{"compound": "CoNiSi4", "system": "(100)-cut slab, about 8 Å thick ({110} on the underlying cubic axes), with Pt for the outermost Co", "method": "DFT-PBEsol", "average nearest-neighbor distance ⟨d_NN⟩ [Å]": 2.306, "thickness d from the bottommost to the topmost atom [Å]": 5.936, "distance from a substituted site to the nearest host atom in the film [Å]": 2.443}
{"compound": "ordered GeTe0.25Se0.75", "space_group": "R3m", "method": "DFT-r2SCAN", "single-crystal elastic constant C44 [GPa]": 28.60, "Poisson's ratio (Hill)": 0.245, "longitudinal wave velocity of the polycrystalline aggregate [km/s]": 3.336, "aggregate shear-wave velocity V_S [km/s]": 1.940, "Debye temperature Θ_D from the average sound velocity [K]": 218.9}
{"compound": "As2Mo", "space_group": "C2/m", "system": "(100) slab, 7.9 Å film", "method": "DFT-PBE", "remark": "doubtful: it includes the strain energy of another functional's geometry", "surface formation energy [J/m2]": 1.10}
{"compound": "ordered W0.5Mo0.5Se1.75Te0.25", "space_group": "Pm", "system": "isolated sheet, 1 layer", "method": "PBE+D3(BJ)", "remark": "doubtful", "electron affinity χ [eV]": 3.76}
{"compound": "BiSb3Se6", "space_group": "R3m", "method": "DFT (LDA)", "single-crystal elastic constant C44 [GPa]": 36.29, "Poisson's ratio (Hill)": 0.241}
{"compound": "ordered Si1.5Ge0.5C", "space_group": "P2_1", "system": "point defect P_C (site 1 of 2), 1 in 8", "method": "DFT-PBEsol", "a-axis length [Å]": 4.809, "unit-cell edge length b [Å]": 4.807, "c-axis length [Å]": 7.569, "average distance from the impurity site to the 4 nearest atoms [Å]": 2.238, "change in average atomic volume [%]": 4.588}
{"compound": "corundum-type In2O3", "space_group": "R-3c", "method": "DFT-PBEsol", "V/N [A^3/atom]": 12.8, "measured": "volume 12.61 Å³/atom (diffraction)"}
{"compound": "rutile GeO2", "space_group": "P42/mnm", "system": "(001) surface, 8.7 Å film", "method": "HSE06@PBE", "VBM depth below vacuum [eV]": 8.45}
{"compound": "Mo3WS4Te4", "system": "sheet", "method": "DFT-r2SCAN", "remark": "doubtful: the cell and its end members may not have kept one structure", "mixing energy relative to isostructural WSTe and MoSTe sheets [meV per atom]": -2.376}
{"compound": "HfMgO12Sc6", "space_group": "C2", "method": "DFT-PBE", "E_form [eV per atom]": -3.30}
{"compound": "Al2PAs", "space_group": "Pmn21", "method": "PBE+D3", "calculated energy gap [eV]": 1.42}
{"compound": "ordered WS1.5Te0.5", "space_group": "Pmn2_1", "system": "isolated sheet, 1 layer", "method": "PBE+D3(BJ)", "E_form [eV per atom]": -0.60}
{"compound": "ordered CoGe0.5Si0.5", "space_group": "P2_1", "system": "(001) slab, 13.5 Å film", "method": "DFT-r2SCAN", "calculated energy gap [eV]": 0.00}
{"compound": "TaNb2Si6", "space_group": "C222", "method": "DFT-PBE", "density ρ [g/cm3]": 6.708, "average nearest-neighbor distance ⟨d_NN⟩ [Å]": 2.587, "a-axis length [Å]": 4.813, "unit-cell edge length b [Å]": 8.332, "c-axis length [Å]": 6.609, "average bond length from Ta to its 10 closest atoms [Å]": 2.718}
{"compound": "N3Ta2Zr", "space_group": "P-62m", "method": "PET-OMAD-S (machine-learned potential)", "V/N [A^3/atom]": 11.6}
{"compound": "MnZn", "space_group": "Pm-3m", "system": "(110) slab, 12.7 Å film", "method": "DFT-PBE", "remark": "not the ground state", "work function Φ [eV]": 4.62}